Simulation summary

formula & space group & expt. & theory & volume [Å³/atom] \\
\hline
Sr8Al12O21Te2 & Pm & - & DFT-r2SCAN & 18.5 \\
hexagonal Nb$_{2}$TiGeC$_{2}$ & P6$_{3}$/mmc, hexagonal & - & DFT-r2SCAN & 12.9 \\
tetragonal YLaO$_{2}$Te & P4/nmm, tetragonal & - & DFT-r2SCAN & 20.8 \\
TbHg3 & P63/mmc & - & DFT-r2SCAN & 23.4 \\
rhombohedral GaCaCl$_{3}$ & R$\bar{3}$, rhombohedral & - & vdW-DF3-opt2 & 28.8 \\
orthorhombic AuKCs & Cmcm, orthorhombic & - & DFT-r2SCAN & 50.2 \\
triclinic HfHg$_{2}$Cl$_{6}$ & P$\bar{1}$, triclinic & - & rev-vdW-DF2 & 27.0 \\
cubic ordered BaHf$_{0.5}$Ti$_{0.5}$O$_{3}$ & Fm$\bar{3}$m, cubic & - & DFT-r2SCAN & 13.6 \\
tetragonal GaPa$_{2}$ & I4/mcm, tetragonal & - & DFT-PBE & 23.4 \\
monoclinic Ag$_{2}$TmAsS$_{4}$ & C2, monoclinic & - & r²SCAN+rVV10 & 20.7 \\
trigonal Be$_{2}$ThCaSi$_{2}$ & P$\bar{3}$m1, trigonal & - & DFT-r2SCAN & 19.1 \\
tetragonal TaZn$_{4}$Li$_{3}$Se$_{8}$ & P$\bar{4}$, tetragonal & - & DFT-r2SCAN & 23.8 \\
tetragonal PbO & I4/mmm, tetragonal & PbO (P4/nmm): volume = 19.83 Å³/atom (295 K, diffraction) & DFT-HSE06 & 29.2 \\
monoclinic KC$_{2}$N$_{3}$ & P2$_{1}$/m, monoclinic & KC2N3 (P21/c): volume = 17.37 Å³/atom (diffraction) & HSE06+D3 & 13.1 \\
tetragonal TiGeTe & P4/nmm, tetragonal & - & optB86b-vdW & 19.3 \\
LaLu2Rh & P4/mmm & - & DFT-r2SCAN & 25.9 \\
cubic YAgCs$_{2}$F$_{6}$ & Fm$\bar{3}$m, cubic & - & DFT-HSE06 & 20.3 \\
LiB13C2 & Imma & - & DFT-r2SCAN & 7.7 \\
tetragonal Tc$_{2}$ZnSi$_{2}$ & I4/mmm, #139 & - & DFT-r2SCAN & 13.3 \\
GaSeBr & Pnma & - & HSE06+D3 & 26.6 \\
monoclinic Cs$_{2}$GeOSe$_{2}$ & C2/m, monoclinic & - & r²SCAN+rVV10 & 33.1 \\
orthorhombic Co$_{2}$KSe$_{2}$Br$_{2}$ & Immm, orthorhombic & - & r²SCAN+rVV10 & 22.0 \\
Li4Ca3Si4 & Immm & - & r²SCAN+rVV10 & 20.0 \\
monoclinic LiAs$_{4}$O$_{6}$Br & C2/m, monoclinic & - & r²SCAN+rVV10 & 16.9 \\
trigonal ZnBN & P$\bar{3}$m1, trigonal & - & DFT-r2SCAN & 11.4 \\
hexagonal NaRb$_{2}$As & P6$_{3}$/mmc, hexagonal & - & DFT-r2SCAN & 35.9 \\
wurtz-stannite GaCd$_{2}$AgSe$_{4}$ & - & - & r²SCAN+rVV10 & 26.4 \\
tetragonal AuMn$_{2}$H & I$\bar{4}$m2, tetragonal & - & DFT-r2SCAN & 12.6 \\
tetragonal PdNa$_{2}$H$_{2}$ & I4/mmm, tetragonal & - & DFT-r2SCAN & 13.9 \\
Ba3Pd2Bi2S & R-3m & - & DFT-r2SCAN & 32.4 \\
Ca2MgCd2 & I4/mmm & - & DFT-r2SCAN & 27.5 \\
tetragonal Al$_{5}$Pd & I4/mcm, tetragonal & - & DFT-r2SCAN & 16.8 \\